Computed values

At the HSE level, Mn3SiS2F6 [C2] shows a computed minimum direct band gap of 4.20 eV.

At the HSE level, TlOsO₃ [R-3] shows a computed minimum direct band gap of 2.04 eV.

According to r²SCAN+U+rVV10, KNa₂VBr₆ [R3] has a computed minimum direct band gap of 1.54 eV.

According to HSE, LiSrNpO₅ [C2/c] has a computed minimum direct band gap of 3.06 eV, a computed energy gap including spin-orbit interaction of 2.69 eV and a computed direct gap Eg,dir with spin-orbit coupling included of 2.69 eV.

At the HSE level, Cu2OCl2 [Fddd] shows a computed minimum direct band gap of 3.14 eV.

According to HSE, Na₃Sm₃HfS₈ [R-3m] (remark: 4f levels left out) has a computed minimum direct band gap of 2.78 eV, a computed energy gap including spin-orbit interaction of 2.72 eV and a computed direct gap Eg,dir with spin-orbit coupling included of 2.72 eV.

At the HSE level, Nb₃V(PO₄)₆ [P1] shows a computed minimum direct band gap of 2.70 eV.

According to GW (G0W0@r²SCAN), Ba₃P₆O₆N₈ [P-3] has a computed minimum direct band gap of 6.98 eV, a Z_VBM of 0.80, a quasiparticle residue at the bottom of the conduction band of 0.85, a computed energy gap including spin-orbit interaction of 6.98 eV and a computed direct gap Eg,dir with spin-orbit coupling included of 6.98 eV.

At the HSE level, ZnNiP₂O₇ [P-1] shows a computed minimum direct band gap of 5.56 eV.

At the HSE level, (NH₄)₂Fe(C₂O₄)Cl₃·2H₂O [P2₁/m] shows a computed minimum direct band gap of 3.53 eV.

At the HSE level, LiOsO₂F₂ [P2₁/c] shows a computed minimum direct band gap of 2.07 eV.

At the HSE level, C₄H₁₁N₂O₆P [P2₁] shows a computed minimum direct band gap of 6.59 eV and a computed energy gap including spin-orbit interaction of 6.56 eV.

According to r²SCAN, double perovskite Ba₂HoSbO₆ (remark: 4f levels left out) has a computed minimum direct band gap of 4.63 eV, a computed energy gap including spin-orbit interaction of 4.63 eV and a computed direct gap Eg,dir with spin-orbit coupling included of 4.63 eV.

According to HSE, KAuNpS₃ [Cmcm] has a computed minimum direct band gap of 2.03 eV.

At the HSE level, mixed-valence perovskite CsAuI₃ shows a computed minimum direct band gap of 0.80 eV, a computed energy gap including spin-orbit interaction of 0.73 eV and a computed direct gap Eg,dir with spin-orbit coupling included of 0.76 eV. Experimentally, it has a band gap of 1.06 eV (powder, optical absorption edge) and a band gap of 1.31 eV (mixed-valence double perovskite, direct).

At the HSE level, BaAg₂RuCl₈ [P-1] shows a computed minimum direct band gap of 0.91 eV.